YbGeP2 (space group P3m1); GGA-PBEsol (remark: doubtful: the cell's symmetry or starting geometry may have kept it from a lower structure); formation energy -0.14 eV per atom
ZrPtSi (space group Pnma), +2.25% biaxial strain in the (001) plane; GGA-PBEsol; volume 16.6 Å³ per atom; vs experimental value: unstrained ZrPtSi (Pnma): volume 16.17 Å³/atom (295 K, diffraction)
ScSbSe2Te (space group R3m, No. 160); PBE+D3(BJ); theoretical smallest direct gap 1.168 eV
yttrium tantalate (space group P21, No. 4), biaxial ε∥ = -1%, (010) plane; HSE06@PBE; theoretical smallest direct gap 5.179 eV; vs experimental value: unstrained YTaO4 (C2/c): band gap 5.0 eV (transmittance)